DFT results

crystal  symmetry  system  theory  remark  result  experiment
orthorhombic WMo3S8  Imm2  -  optB88-vdW  -  formation energy per atom -1.09 eV per atom  -
spinel MgIn2O4  Fd-3m  at 15 GPa  r2SCAN  -  calculated VBM–CBM gap 3.05 eV  -
InAl2F9  P4/mmm  at 6 GPa  mBJ  -  calculated VBM–CBM gap 8.99 eV  -
CuPt-ordered In2SbAs  R3m  -  PBE  doubtful  electronic density of states near the Fermi level (within about 0.2 eV) 0.030 states/eV per atom  -
tetragonal CdZnTe2  P-4m2  biaxial ε∥ = -3%, (001) plane  PBE  doubtful  static εr 12.4  -
monoclinic Bi4Te3SSe2  Pm  -1% [001] uniaxial strain  PBE+D3(BJ)  -  V/N 30.3 A^3/atom  -
ZnGeN2  R3m  at 12 GPa  PET-OMAD-S+D3(BJ) (machine-learned potential)  without LO-TO splitting  ω_max(Γ) 831 cm⁻¹  ZnGeN2 (Pna21) at ambient pressure: highest zone-centre phonon = 785.9 cm⁻¹ (single crystal, polarized micro-Raman)
monoclinic Sn3Ge5  Pm  strained +4.5% in shear between [100] and [010]  PBEsol  -  calculated VBM–CBM gap 0.00 eV  -
GaF3  R-3c  -  PBE  without LO-TO splitting  ω_max(Γ) 623 cm⁻¹  -
orthorhombic TaSbSe5  Cmcm  -  PBEsol  -  calculated VBM–CBM gap 0.00 eV  -
trigonal Ga8SeS7  P3m1  at 0.5 GPa  PBE+D3(BJ)  -  volumetric change -1.545 %  -
trigonal Ag2CuAl  P3m1  ε = +1.6% along [11-20], all other strain components zero  PBE+D3  -  electronic density of states near the Fermi level (within about 0.2 eV) 0.206 states/eV per atom  -
Cu3CoN  R3m  -  PET-OMat-S (machine-learned potential)  without LO-TO splitting  ω_max(Γ) 707 cm⁻¹  -
AuCu3-type YIn3  Pm-3m  -  PBE  -  compression modulus 54 GPa  -
rhombohedral Pb7S4Se3  R3m  -  AM05  -  calculated VBM–CBM gap 0.26 eV  -
rock salt SnSb  -  biaxial ε∥ = +1.6%, (001) plane  PBEsol  -  electronic density of states near the Fermi level (within about 0.2 eV) 0.469 states/eV per atom; mean Fermi velocity ⟨vF⟩ 13.16 10⁵ m/s; E(ε) − E(0) 6.784 meV per atom; direction-averaged in-plane stress σip (positive for tension) 2.272 GPa  -
orthorhombic SnGe3Se4  Cmmm  -  PBEsol  -  V/N 23.5 A^3/atom  -
orthorhombic Hf3ZrSe8  Pmm2  -  PBE  -  crystal density 7.261 g cm⁻³; mean nearest-neighbor separation 2.674 Å; a-axis length 4.628 Å; b lattice parameter 9.218 Å; c-axis lattice parameter 6.746 Å; mean bond length between the Se site and its 2 nearest neighbours 2.678 Å  -
cubic TaAu7  Im-3m  -  PBE  -  crystal density 18.04 g cm⁻³; mean nearest-neighbor separation 2.857 Å; a-axis length 6.597 Å; mean bond length between the Ta site and its 8 nearest neighbours 2.857 Å  -
hexagonal HfRhGe  P-62m  +2% [0001] uniaxial strain  LDA  -  V/N 15.8 A^3/atom  -
rhombohedral CaZn3O4  R3m  -  PBEsol  doubtful: the cell is unstable against strain in DFT  elastic constant C11 170.2 GPa; elastic constant C12 103.4 GPa; elastic constant C13 80.54 GPa; elastic constant C33 210.2 GPa; elastic constant C44 -20.86 GPa  -
cubic GaAl3N4  P-43m  -  r2SCAN  -  harmonic average of the effective mass of holes over crystal directions 0.643 m₀  -
antifluorite Na2Se  -  (110)-plane biaxial strain: +2%, cell clamped out of plane  LDA  -  CBM effective mass 0.21 m₀  -
orthorhombic PbCl2  Cmce  -  GW (G₀W₀@PBE)  -  calculated minimum direct energy gap 4.720 eV  PbCl2 (orthorhombic, Pnma): band gap = 4.88 eV (298 K)